Formula  Space group  System  Functional  Result  experiment
Ba5AgZn4  P4/mmm, no. 123  -  HSE06  C33 31.90 GPa; C44 14.99 GPa; Hill-averaged Poisson ratio 0.237; polycrystalline longitudinal sound velocity 2.746 km s⁻¹; transverse wave speed c_T in a polycrystalline solid 1.612 km s⁻¹; Debye temperature derived from elastic moduli 162.2 K  -
Fr4CdP2  R-3m, no. 166  -  PBEsol  C33 30.89 GPa; C44 4.62 GPa; Hill-averaged Poisson ratio 0.306; polycrystalline longitudinal sound velocity 1.974 km s⁻¹; transverse wave speed c_T in a polycrystalline solid 1.043 km s⁻¹; Debye temperature derived from elastic moduli 97.53 K  -
Mg3Lu4Al  P4/mmm, no. 123  in the Mg3Sc4Al lattice  PBEsol  C33 85.98 GPa; C44 75.89 GPa; Hill-averaged Poisson ratio 0.293; polycrystalline longitudinal sound velocity 3.921 km s⁻¹; transverse wave speed c_T in a polycrystalline solid 2.121 km s⁻¹; Debye temperature derived from elastic moduli 253.2 K  -
ZrNb2WC4  R3m  -  PBEsol  C33 549.1 GPa; C44 248.3 GPa; Hill-averaged Poisson ratio 0.226; polycrystalline longitudinal sound velocity 7.946 km s⁻¹; transverse wave speed c_T in a polycrystalline solid 4.731 km s⁻¹; Debye temperature derived from elastic moduli 697.8 K  -
CaSr3Pd  I4mm, no. 107  -  r²SCAN  C33 23.68 GPa; C44 10.29 GPa; Hill-averaged Poisson ratio 0.236; polycrystalline longitudinal sound velocity 3.211 km s⁻¹; transverse wave speed c_T in a polycrystalline solid 1.888 km s⁻¹; Debye temperature derived from elastic moduli 176.5 K  -
ScGaF6  R-3, no. 148  -  r²SCAN  C33 96.26 GPa; C44 54.39 GPa; Hill-averaged Poisson ratio -0.008; polycrystalline longitudinal sound velocity 4.454 km s⁻¹; transverse wave speed c_T in a polycrystalline solid 3.162 km s⁻¹; Debye temperature derived from elastic moduli 431.0 K  -
Pt3Se2  R32, no. 155  -  HSE06  C33 229.3 GPa; C44 19.20 GPa; Hill-averaged Poisson ratio 0.386; polycrystalline longitudinal sound velocity 3.600 km s⁻¹; transverse wave speed c_T in a polycrystalline solid 1.552 km s⁻¹; Debye temperature derived from elastic moduli 196.9 K  -
AgCdSbS4  I-4, no. 82  in the AgCdPS4 lattice  PBEsol  C33 37.10 GPa; C44 18.56 GPa; Hill-averaged Poisson ratio 0.366; polycrystalline longitudinal sound velocity 3.175 km s⁻¹; transverse wave speed c_T in a polycrystalline solid 1.459 km s⁻¹; Debye temperature derived from elastic moduli 171.0 K  -
YNi3B2  P6/mmm, no. 191  in the YRh3B2 lattice  r²SCAN  C33 157.9 GPa; C44 70.10 GPa; highest spin moment of any atom 0.000 Bohr magnetons; Hill-averaged Poisson ratio 0.222; polycrystalline longitudinal sound velocity 5.129 km s⁻¹; transverse wave speed c_T in a polycrystalline solid 3.067 km s⁻¹  -
Ti6CO2  P-31m  -  PBEsol  C33 343.5 GPa; C44 67.57 GPa; Hill-averaged Poisson ratio 0.314; polycrystalline longitudinal sound velocity 7.870 km s⁻¹; transverse wave speed c_T in a polycrystalline solid 4.101 km s⁻¹; Debye temperature derived from elastic moduli 595.2 K  -
TiGaCl6  R-3, no. 148  -  HSE06  C33 71.94 GPa; C44 29.45 GPa; Hill-averaged Poisson ratio 0.145; polycrystalline longitudinal sound velocity 4.353 km s⁻¹; transverse wave speed c_T in a polycrystalline solid 2.806 km s⁻¹; Debye temperature derived from elastic moduli 324.4 K  -
Sc3Au2Ga  P4/mmm, no. 123  -  r²SCAN  C33 137.3 GPa; C44 55.86 GPa; Hill-averaged Poisson ratio 0.323; polycrystalline longitudinal sound velocity 4.298 km s⁻¹; transverse wave speed c_T in a polycrystalline solid 2.196 km s⁻¹; Debye temperature derived from elastic moduli 273.4 K  -
NaScSe2  P63/mmc, no. 194  in the NaScS2 lattice  PBEsol  C33 129.2 GPa; C44 36.59 GPa; Hill-averaged Poisson ratio 0.305; polycrystalline longitudinal sound velocity 5.290 km s⁻¹; transverse wave speed c_T in a polycrystalline solid 2.804 km s⁻¹; Debye temperature derived from elastic moduli 344.5 K  -
Ti6Ge2Ta  P-62m, no. 189  -  r²SCAN  C33 137.5 GPa; C44 80.22 GPa; Hill-averaged Poisson ratio 0.301; polycrystalline longitudinal sound velocity 5.520 km s⁻¹; transverse wave speed c_T in a polycrystalline solid 2.943 km s⁻¹; Debye temperature derived from elastic moduli 380.6 K  -
Au2AlInO4  R-3m, no. 166  -  PBEsol  C33 427.8 GPa; C44 24.15 GPa; Hill-averaged Poisson ratio 0.366; polycrystalline longitudinal sound velocity 4.745 km s⁻¹; transverse wave speed c_T in a polycrystalline solid 2.179 km s⁻¹; Debye temperature derived from elastic moduli 312.9 K  -
LuFeSi  P4/nmm, no. 129  -  PBEsol  C33 165.3 GPa; C44 53.53 GPa; Hill-averaged Poisson ratio 0.262; polycrystalline longitudinal sound velocity 4.822 km s⁻¹; transverse wave speed c_T in a polycrystalline solid 2.739 km s⁻¹; Debye temperature derived from elastic moduli 358.6 K  -
Ba2RuZnN  P4/mmm, no. 123  -  GAM  C33 204.5 GPa; C44 22.62 GPa; Hill-averaged Poisson ratio 0.267; polycrystalline longitudinal sound velocity 3.782 km s⁻¹; transverse wave speed c_T in a polycrystalline solid 2.131 km s⁻¹; Debye temperature derived from elastic moduli 235.7 K  -
La2Au6Tl  P-3m1, no. 164  -  HSE06  C33 129.2 GPa; C44 33.92 GPa; Hill-averaged Poisson ratio 0.402; polycrystalline longitudinal sound velocity 2.860 km s⁻¹; transverse wave speed c_T in a polycrystalline solid 1.159 km s⁻¹; Debye temperature derived from elastic moduli 137.2 K  -
PbZnS2O8  P-3, no. 147  in the BaZnS2O8 lattice  PBEsol  C33 71.11 GPa; C44 12.41 GPa; Hill-averaged Poisson ratio 0.281; polycrystalline longitudinal sound velocity 3.532 km s⁻¹; transverse wave speed c_T in a polycrystalline solid 1.950 km s⁻¹; Debye temperature derived from elastic moduli 273.6 K  -
Co2WGe2  I4/mmm, no. 139  -  PBEsol  C33 320.3 GPa; C44 33.76 GPa; Hill-averaged Poisson ratio 0.408  -
Nb8Ru3Cu5  P4mm, no. 99  -  PBEsol  C33 265.8 GPa; C44 84.57 GPa; Hill-averaged Poisson ratio 0.381; polycrystalline longitudinal sound velocity 5.420 km s⁻¹; transverse wave speed c_T in a polycrystalline solid 2.374 km s⁻¹; Debye temperature derived from elastic moduli 323.1 K  -
Nb5Se4  I4/m, no. 87  -  r²SCAN  C33 204.6 GPa; C44 74.18 GPa; Hill-averaged Poisson ratio 0.303; polycrystalline longitudinal sound velocity 5.053 km s⁻¹; transverse wave speed c_T in a polycrystalline solid 2.685 km s⁻¹; Debye temperature derived from elastic moduli 335.0 K  Debye temperature 298 K (polycrystal, calorimetric, low-temperature heat capacity)
RuCu3Al4  P4/mmm  -  HSE12s  C33 171.7 GPa; C44 104.9 GPa; Hill-averaged Poisson ratio 0.319; polycrystalline longitudinal sound velocity 5.878 km s⁻¹; transverse wave speed c_T in a polycrystalline solid 3.032 km s⁻¹; Debye temperature derived from elastic moduli 428.1 K  -
YRh2GaGe  P4/nmm, no. 129  in the YRh2GaSi lattice  PBEsol  C33 226.7 GPa; C44 44.38 GPa; Hill-averaged Poisson ratio 0.395; polycrystalline longitudinal sound velocity 5.130 km s⁻¹; transverse wave speed c_T in a polycrystalline solid 2.139 km s⁻¹; Debye temperature derived from elastic moduli 282.2 K  -